DFT results

Hf4InAl (P-6m2); SOGGA11; formation energy from the elements: -0.17 eV/atom
tetragonal SrGaN (strontium gallium nitride) (P4/nmm), -3% [100] uniaxial strain; r2SCAN+D3(BJ); volume per atom: 18.1 Å3/atom
orthorhombic PtAg₅ intermetallic (Cmmm); HSE06 hybrid DFT; softest optical mode frequency at q = 0 (negative if unstable): 94.51 cm-1
monoclinic ordered AlSeCl₀.₅Br₀.₅ (Cm); HSE06+D3; Se-site bond length averaged over the 3 nearest neighbours: 2.432 angstrom
hexagonal AgIn₅ intermetallic (P6̄2m); r2SCAN meta-GGA; mass density: 7.686 g/cm³; nearest-neighbor distance averaged over all atoms: 3.189 angstrom; unit-cell parameter a: 5.612 angstrom; unit-cell edge length c: 5.401 angstrom; In-site bond length averaged over the 12 nearest neighbours: 3.267 angstrom
hexagonal SrAuSn intermetallic (P6₃/mmc); r2SCAN meta-GGA; mass density: 7.918 g/cm³; nearest-neighbor distance averaged over all atoms: 2.987 angstrom; unit-cell parameter a: 4.735 angstrom; unit-cell edge length c: 8.713 angstrom; Sr-site bond length averaged over the 12 nearest neighbours: 3.495 angstrom
ZnAlBO4 (I-4), -0.8% biaxial strain in the (001) plane; vdW-DF3-opt1; calculated lowest direct band-gap energy E_dir: 4.371 eV
cubic SrCaAuAg intermetallic (F4̄3m); PET-OMat-S (machine-learned potential); softest optical mode frequency at q = 0 (negative if unstable): 43.39 cm-1
monoclinic ordered Sn₀.₃₇₅Si₀.₁₂₅Ge₀.₅ (Cm), at 2 GPa; PET-OMAD-S (machine-learned potential); volume per atom: 25.8 Å3/atom
rock-salt GaN (Fm-3m); DFT (PBEsol) (remark: without LO-TO splitting); highest-frequency Γ mode without LO–TO splitting: 242 cm-1 [experimental value: GaN (F-43m): highest zone-centre phonon = 552 cm⁻¹]
cubic TaCr₂ intermetallic (Fd3̄m), -2% [111] uniaxial strain; PET-OMAD-S (machine-learned potential) (remark: without LO-TO splitting); highest-frequency Γ mode without LO–TO splitting: 377 cm-1
cubic Sc₂ZnGa intermetallic (Fm3̄m); DFT (PBEsol); density of states within about 0.2 eV of the Fermi energy: 0.674 states/eV per atom; average Fermi velocity: 3.037 10⁵ m/s
rhombohedral CuSiAsTe (R3m); TPSS (remark: doubtful: it includes the strain energy of another functional's geometry); formation energy from the elements: 0.07 eV/atom
trigonal MgZn₂Se₂Te (P3m1); MS2; formation energy from the elements: -0.70 eV/atom
tetragonal Ir₂PtNiAl₂ intermetallic (P4mm), in the unit cell of Co₂PtNiAl₂; r2SCAN meta-GGA; density of states within about 0.2 eV of the Fermi energy: 0.602 states/eV per atom
zinc-blende ZnS (F4̄3m), (111)-plane biaxial strain: +1%; HSE06 hybrid DFT; calculated E_gap: 3.27 eV [experimental value: unstrained ZnS (β, F-43m): band gap = 3.6 eV (0 K)]
monoclinic LaYMo₂N₆ (lanthanum yttrium molybdenum nitride) (Pm); DFT (PBEsol) (remark: without LO-TO splitting); highest-frequency Γ mode without LO–TO splitting: 930 cm-1
Cu3TaS2Te2 (Cmm2), +3% uniaxial strain along [010]; DFT (PBEsol); total energy per atom referenced to zero strain: 3.980 meV atom⁻¹; σ (uniaxial, tension positive): 1.877 GPa
Y2PtP (Amm2), on the lattice of Ca2PtP; DFT (PBEsol); electron-phonon coupling parameter: 0.485; average distance an electron travels between collisions at 300 K: 3.469 nm
orthorhombic ordered Ba₀.₅Sr₀.₅Mg₂Cu₂ (Cmmm); HSE06 hybrid DFT; formation energy from the elements: -0.05 eV/atom
tetragonal Fr₂ZnF₅ (francium zinc fluoride) (P4/mmm), -1% [110] uniaxial strain; HSE06 hybrid DFT (remark: doubtful: the average over energy may be far from the value at the Fermi level itself, and can even change the other way); density of states within about 0.2 eV of the Fermi energy: 0.692 states/eV per atom
YTiHfIr2 (I-4m2); PET-OMat-S (machine-learned potential); C44: 23.64 GPa; ν (Hill average): 0.394; polycrystalline longitudinal elastic wave velocity vl: 4.011 km s⁻¹; transverse wave speed cT in a polycrystalline solid: 1.675 km s⁻¹; Debye temperature from elastic constants: 205.5 K
cubic LiHfIrGe (lithium hafnium iridium germanide) (F4̄3m); PBEsol on HSE06 bands+SOC; μn (directional avg., T = 300 K): 68.62 cm² V⁻¹ s⁻¹
Zr3BN (R-3); SevenNet-l3i5 (machine-learned potential); Hill shear modulus: 54.19 GPa; Young's modulus (Voigt–Reuss–Hill average): 146.7 GPa; C11: 231.5 GPa; C12: 134.6 GPa; C13: 136.5 GPa; C33: 228.5 GPa